Simulation summary

1. Au4Al (space group P-421c): r2SCAN formation energy -0.15 eV per atom
2. orthorhombic CsBe$_3$SeI$_5$ (space group C222$_1$, no. 20): r2SCAN+rVV10 density 4.27 g/cm³, cohesive energy 3.16 eV/atom
3. KLiSi2 (space group I-42d): r2SCAN density 1.36 g/cm³, energy above competing phases 73 meV/atom, cohesive energy 3.06 eV/atom
4. tetragonal Zr$_2$TaTe$_2$ (space group I4/mmm, no. 139): PBE theoretical band gap 0.00 eV
5. trigonal MgI$_2$ (magnesium diiodide) (space group P$\bar{3}$m1, no. 164): PBE theoretical least direct gap 3.73 eV
6. orthorhombic NaIrIn$_4$ (space group Fmmm, no. 69), spin polarisation off: r2SCAN density 7.89 g/cm³, cohesive energy 3.16 eV/atom, states at Fermi level 0.388 per eV per atom
7. orthorhombic Cr$_3$IrO$_6$F$_2$ (space group Cmmm, no. 65), double counting: following, kelvin: 600: PBEsol+DMFT at 600 K, paramagnetic paramagnet's gap by DMFT 0.0 eV, paramagnet's largest lasting local moment along one axis by DMFT 2.8 μB, largest instantaneous local moment along one axis by DMFT 3.01 μB
8. Ga3Te2Se (space group C2/m): r2SCAN volume 30.7 Å³ per atom
9. hexagonal Eu$_3$SiO$_5$ (space group P6$_3$mc, no. 186): r2SCAN volume 15.4 Å³ per atom
10. monoclinic BaZn$_3$SnN$_4$ (space group Cm, no. 8): r2SCAN theoretical least direct gap 0.81 eV
11. orthorhombic SmGaSb$_2$ (space group C222$_1$, no. 20): PBEsol PBEsol gap of the bands other than f, at the valence in the Hubbard-I limit 0.0 eV
12. orthorhombic YPtAl (space group Pnma, no. 62): r2SCAN density 8.78 g/cm³, energy above competing phases -71 meV/atom, cohesive energy 5.71 eV/atom, states at Fermi level 0.47 per eV per atom
13. orthorhombic LiMgTaO$_4$ (space group Cmcm, no. 63): r2SCAN formation energy -2.86 eV per atom
14. rhombohedral Ti$_2$CuBe$_3$ (space group R$\bar{3}$m, no. 166): LDA net magnetic moment 0.32 μB per atom [lab value: TiBe1.5Cu0.5 (alloy, Fd-3m): saturation moment per atom 0.08 μB (from spontaneous magnetization)]
15. monoclinic GeNb$_2$O$_6$ (space group C2/c, no. 15): r2SCAN net magnetic moment 0.00 μB per atom
16. RbNaBe2F6 (space group C2/m): TASK theoretical excess of the least direct gap over the band gap in TASK 0.14 eV
17. TiAu2 (space group Cmcm): r2SCAN volume 16.8 Å³ per atom [lab value: TiAu2 (I4/mmm): volume 16.74 Å³/atom (diffraction)]
18. KFe(CN)3 (space group R-3m): r2SCAN net magnetic moment 0.00 μB per atom
19. monoclinic K$_2$NiMnCl$_6$ (space group P2$_1$/c, no. 14): r2SCAN+U lead of parallel spins with both orders on one structure -78.4 meV per magnetic atom, change of the lead of parallel spins for each 1% more volume 2.16 meV per magnetic atom, excess volume of parallel spins over the opposed order 0.73 %, size of the moments with parallel spins over that in the opposed order 1.02
20. trigonal LiCrS$_2$ (space group P$\bar{3}$m1, no. 164), element: Cr: r2SCAN+U (U by linear response) band gap by r2SCAN+U, with its own U and no V 1.66 eV
21. Cs2PdI5Br (space group I4mm, No. 107): r2SCAN+rVV10 net magnetic moment 0.00 μB per atom
22. ZnMoN2 (space group R3m): HSE06 theoretical band gap 0.22 eV
23. cubic EuPdH$_3$ (space group Pm$\bar{3}$m, no. 221): PBE shear modulus 37 GPa, Young's modulus 98 GPa
24. tetragonal BaLa$_2$CoO$_5$ (space group I4/mcm, no. 140): r2SCAN density 6.67 g/cm³, energy above competing phases -9 meV/atom, cohesive energy 6.16 eV/atom